DFT results

With DFT-PBEsol, we obtain for rhombohedral Sc4ZnAs4S (R3m) (uniaxial strain ∥ [11-20]: -1.5%) a directionally averaged hole effective mass (harmonic mean) of 1.761 m_0, an energy relative to the unstrained structure of 0.586 meV per atom and a uniaxial tensile stress (negative in compression) of -0.459 GPa.
Calculations on monoclinic VZr2HfTe8 (P2/m) with r2SCAN+rVV10 yield a calculated band gap of 0.00 eV.
Calculations on trigonal Sc2GeS (P3m1) with MACE-MPA-0 (machine-learned potential) yield a VRH shear modulus G of 35.97 GPa, an E_Hill of 93.69 GPa, a stiffness matrix element C11 of 97.96 GPa, a stiffness matrix element C12 of 55.82 GPa, a stiffness matrix element C13 of 69.05 GPa and a stiffness matrix element C33 of 151.2 GPa.
Calculations on orthorhombic AlGaPAs (Pmm2) (pressurized to 1.5 GPa) with DFT-PBEsol yield a mean atomic volume of 21.1 Å^3/atom.
Calculations on trigonal IrBaSiO6 (P312) (keeping the BaIrGeO6 lattice) with DFT-r2SCAN yield an average nearest-neighbor distance ⟨dNN⟩ of 1.936 Å and a mean bond length between the Si site and its 6 nearest neighbours of 1.818 Å.
Calculations on orthorhombic TlSbF8 (Amm2) with DSH yield a calculated band gap of 5.46 eV.
With DFT-HSE06, we obtain for trigonal Al5InP2As4 (P3m1) a calculated band gap of 1.38 eV.
Calculations on hexagonal BiCuO2 (P63/mmc) with DFT (LDA) (remark: doubtful: the gap is so narrow that the bands may be inverted) yield a me* of 0.39 m_0.
With DFT-PBEsol, we obtain for orthorhombic Sn2In4Ag2Au3Cu (Pmm2) a mean atomic volume of 21.9 Å^3/atom.
With DFT-r2SCAN, we obtain for tetragonal CuPtSrGe2 (I-4m2) a crystal density of 8.462 g/cm3, an average nearest-neighbor distance ⟨dNN⟩ of 2.665 Å, a length of lattice vector a of 4.323 Å, a unit cell dimension c of 10.32 Å and a mean bond length between the Pt site and its 4 nearest neighbours of 2.499 Å.
Calculations on tetragonal Mo2V5 (I4/mmm) with DFT-HSE06 yield an electronic DOS in a window of about ±0.2 eV centered on the Fermi energy of 0.935 states/eV per atom.
With DFT (LDA), we obtain for chalcopyrite AlCuSe2 (+1.5% biaxial strain parallel to (100)) a mean atomic volume of 21.4 Å^3/atom. Experiment gives unstrained AlCuSe2 (I-42d) a volume of 21.54 Å³/atom (diffraction).
With PBEsol+DMFT, we obtain for pyrite-type PdF2 a calculated band gap of 3.80 eV.
With DFT-r2SCAN, we obtain for tetragonal V3B2 (P4/mbm) (+0.8% biaxial strain parallel to (001)) a mean atomic volume of 9.9 Å^3/atom. In the lab, unstrained V3B2 (P4/mbm) shows a volume of 10.02 Å³/atom (diffraction).
Calculations on tetragonal Mn2GdSi2 (I4/mmm) (+1.6% biaxial strain parallel to (001)) with PBEsol+SOC yield a magnetic moment of 2.07 Bohr magnetons per atom. As measured, unstrained Mn2GdSi2 (ThCr2Si2 type, I4/mmm) has a saturation moment per atom of 0.874 μB (powder, 4.2 K, at 20 kOe, Faraday method).
Calculations on tetragonal CoV8 (I4/mmm) with PBEsol+DMFT yield a largest screened d-shell local moment in the paramagnetic phase of 0.243 μ_B, a highest instantaneous on-site magnetic moment of the d electrons of 1.906 μ_B and a mass enhancement m*/m of 1.304.
Calculations on cubic InCd3 (Pm-3m) (+0.8% biaxial strain parallel to (001)) with DFT-HSE06 yield an electronic DOS in a window of about ±0.2 eV centered on the Fermi energy of 0.296 states/eV per atom and a mean Fermi velocity ⟨vF⟩ of 16.21 10⁵ m/s.
With HISS, we obtain for triclinic C6H5ClN2 (P-1) a calculated minimum direct energy gap of 4.111 eV.
With DFT-PBEsol, we obtain for trigonal Zn5MgS3Te3 (P3m1) a me* of 0.13 m_0.
With SevenNet-0 (machine-learned potential), we obtain for rhombohedral Cu4AgIr2 (R3m) a stiffness matrix element C44 of 28.24 GPa, a Hill-averaged Poisson ratio of 0.381, a longitudinal sound speed in the polycrystalline material of 4.045 km s⁻¹, a vt (polycrystal) of 1.775 km s⁻¹ and a Debye temperature derived from elastic moduli of 249.1 K.
With PET-OMat-S (machine-learned potential), we obtain for orthorhombic Fe2Sc7Te2 (Imm2) a VRH shear modulus G of 32.25 GPa, an E_Hill of 83.63 GPa, a Hill-averaged Poisson ratio of 0.297, a longitudinal sound speed in the polycrystalline material of 4.821 km s⁻¹, a vt (polycrystal) of 2.593 km s⁻¹ and a Debye temperature derived from elastic moduli of 310.2 K.
With rVV10, we obtain for monoclinic C5H4I2OS2 (C2/c) a me* of 1.00 m_0.
Calculations on Hf6MnAsP (P-6) (spins alternating (10-11) planes) with optPBE-vdW yield an electronic DOS in a window of about ±0.4 eV centered on the Fermi energy of 0.817 states/eV per atom.
With DFT-PBEsol, we obtain for cubic Pd7Rh (Fm-3m) a compression modulus of 216 GPa.